{"formula": "low cristobalite (silicon(IV) oxide)", "xc": "BKS (force field)", "volume [Å³/atom]": 13.2, "expt.": "volume = 14.11 Å³/atom (10 K, diffraction)"}
{"formula": "L12 AuAg3", "sg": "Pm-3m", "xc": "r²SCAN", "volume [Å³/atom]": 17.3}
{"formula": "fluorite-type cobalt disilicide", "case": "-2.25% isotropic strain within the (111) plane", "xc": "GGA-PBEsol", "volume [Å³/atom]": 12.2, "expt.": "unstrained CoSi2 (Fm-3m): volume = 12.87 Å³/atom (diffraction)"}
{"formula": "GeSi11", "sg": "Cm", "xc": "Tersoff (force field)", "volume [Å³/atom]": 20.2}
{"formula": "SmPrV4Ge4", "sg": "P4/mmm", "xc": "GGA-PBE", "volume [Å³/atom]": 18.3}
{"formula": "In6Sn", "sg": "C2/m", "case": "-0.75% biaxial strain in the (001) plane", "xc": "MACE-MPA-0 (machine-learned potential)", "remark": "doubtful: it relaxed to a cell whose proportions differ from the given one's by over 8%", "volume [Å³/atom]": 27.2}
{"formula": "trigonal Ru2Ir5Co5", "sg": "P3m1, No. 156", "xc": "PET-OMat-S (machine-learned potential)", "volume [Å³/atom]": 13.1}
{"formula": "rock-salt TiN", "sg": "Fm-3m", "xc": "GGA-PBEsol", "volume [Å³/atom]": 9.3, "expt.": "volume = 9.49 Å³/atom (diffraction)"}
{"formula": "KLaTiO4", "sg": "P4/nmm", "case": "+2% biaxial strain in the (001) plane", "xc": "CHGNet 0.3.0 (machine-learned potential)", "volume [Å³/atom]": 14.8, "expt.": "unstrained KLaTiO4 (P4/nmm): volume = 14.20 Å³/atom (298 K, diffraction)"}
{"formula": "hexagonal indium monophosphide (InP)", "sg": "P-6m2, No. 187", "xc": "vdW-DF-cx", "volume [Å³/atom]": 21.8, "expt.": "InP (F-43m): volume = 25.27 Å³/atom (diffraction)"}
{"formula": "BaSrHf2O6", "sg": "P4/mmm", "case": "-1.2% uniaxial strain along [001]", "xc": "GGA-PBEsol", "volume [Å³/atom]": 13.9}
{"formula": "tetragonal Hf2RuNi", "sg": "I4/mmm, No. 139", "xc": "PET-OMat-S (machine-learned potential)", "volume [Å³/atom]": 16.6}
{"formula": "3R-WSe2", "sg": "R3m", "case": "at 3 GPa", "xc": "GFN1-xTB (tight binding)", "volume [Å³/atom]": 17.9, "expt.": "WSe2 (P63/mmc) at ambient pressure: volume = 20.15 Å³/atom (diffraction)"}
{"formula": "NiCu", "sg": "I41/amd", "case": "+0.75% biaxial strain in the (001) plane", "xc": "EAM (force field)", "volume [Å³/atom]": 11.6}
{"formula": "monoclinic IrPtNi2Si4", "sg": "Pm, No. 6", "xc": "GGA-PBEsol", "volume [Å³/atom]": 13.3}
{"formula": "cubic strontium difluoride", "sg": "Fm-3m, No. 225", "xc": "GGA-PBE", "volume [Å³/atom]": 16.8, "expt.": "volume = 15.54 Å³/atom (diffraction)"}
{"formula": "cubic Si7Ge", "sg": "P-43m, No. 215", "case": "+1.2% isotropic strain within the (001) plane", "xc": "GFN1-xTB (tight binding)", "volume [Å³/atom]": 22.6}
{"formula": "tetragonal Pb3S2Se", "sg": "I4/mmm, No. 139", "xc": "LDA", "volume [Å³/atom]": 25.4}
{"formula": "t-zirconium(IV) oxide", "case": "uniaxially strained by +1.5% along [001]", "xc": "PET-OMat-S (machine-learned potential)", "volume [Å³/atom]": 11.7, "expt.": "unstrained ZrO2 (P42/nmc): volume = 11.13 Å³/atom (diffraction)"}
{"formula": "rhombohedral PbZnSe2", "sg": "R-3m, No. 166", "case": "pressure: 1 GPa", "xc": "optB88-vdW", "volume [Å³/atom]": 24.3}
{"formula": "rhombohedral KBe2BO3F2", "sg": "R-3c, No. 167", "xc": "SevenNet-0 (machine-learned potential)", "volume [Å³/atom]": 12.3, "expt.": "volume = 11.77 Å³/atom (298 K, diffraction)"}
{"formula": "Ba2ScNbO6", "sg": "Pmm2", "xc": "GGA-PBEsol", "volume [Å³/atom]": 13.9}
{"formula": "Ag2Si2O5", "sg": "P2", "xc": "SevenNet-0+D3(BJ) (machine-learned potential)", "volume [Å³/atom]": 14.6}
{"formula": "HfAs", "sg": "Fm-3m", "xc": "GGA-PBE", "volume [Å³/atom]": 19.9}
{"formula": "monoclinic Ga6PAs2Sb3", "sg": "Pm, No. 6", "xc": "r²SCAN+rVV10", "volume [Å³/atom]": 25.0}
{"formula": "hexagonal W3MoS8", "sg": "P-6m2, No. 187", "xc": "PBE+D3(BJ)", "volume [Å³/atom]": 17.4}
{"formula": "Ru3Rh", "sg": "Pm-3m", "case": "+3% biaxial strain in the (110) plane", "xc": "r²SCAN", "volume [Å³/atom]": 14.2}
{"formula": "rutile titanium(IV) oxide", "sg": "P42/mnm, No. 136", "case": "-1% isotropic strain within the (001) plane", "xc": "r²SCAN+D3(BJ)", "volume [Å³/atom]": 10.2, "expt.": "unstrained TiO2 (P42/mnm): volume = 10.40 Å³/atom (diffraction)"}
{"formula": "tetragonal MgAl2ZrO6", "sg": "P4/mmm, No. 123", "xc": "SCAN", "volume [Å³/atom]": 9.4}
{"formula": "TiIrSi2", "sg": "P4/mmm", "xc": "LDA", "volume [Å³/atom]": 13.3}
{"formula": "orthorhombic In3As2Sb", "sg": "Imm2, No. 44", "xc": "MACE-MPA-0 (machine-learned potential)", "volume [Å³/atom]": 31.8}
{"formula": "MgZnSn4O10", "sg": "Amm2", "xc": "PET-OMat-S (machine-learned potential)", "volume [Å³/atom]": 13.6}